Computed values

Ce3ThO8 (Pm-3m) by HSE06 -> calculated band-gap energy 3.3 eV
hexagonal ordered LiTa0.5Nb0.5O2 (P-6m2) by r2SCAN -> E_form -2.6 eV per atom
BiSbClF7 (P-1) by HSE06 -> E_form -2.2 eV per atom
BiV2Te3I (P3m1) by r2SCAN+D4 -> total magnetic moment per atom 0.0 Bohr magnetons per atom
NaAlTe2 (I-42d) by r2SCAN+rVV10 -> mean atomic volume 33 Å³/atom
rhombohedral Ta16S33 (R3m) by r2SCAN+rVV10 -> E_exfol 15.2 meV/Å^2
CsCl-type iron monosilicide by r2SCAN -> bulk modulus K 273 GPa; vs expt.: bulk modulus = 225 GPa (powder, experimental equation of state to 67 GPa)
orthorhombic CuTaSe2 (Pnnm) by r2SCAN+rVV10 -> D_calc 9.10 g/cc, energy relative to the most stable decomposition products 84 meV/atom, E_coh 5.05 eV per atom
orthorhombic Mg2Zn (Ibam), (011) slab by r2SCAN -> surface formation energy 0.9 J/m²
magnesium metagermanate ilmenite by r2SCAN+rVV10 -> bulk modulus K 192 GPa; vs expt.: bulk modulus = 195 GPa (ilmenite, powder, isothermal, diamond anvil cell XRD)
triclinic GdSb17As6S36 (P1) by r2SCAN+rVV10 -> E_form -0.4 eV per atom
tetragonal CuNiTe (P4/nmm) by r2SCAN -> total magnetic moment per atom 0.0 Bohr magnetons per atom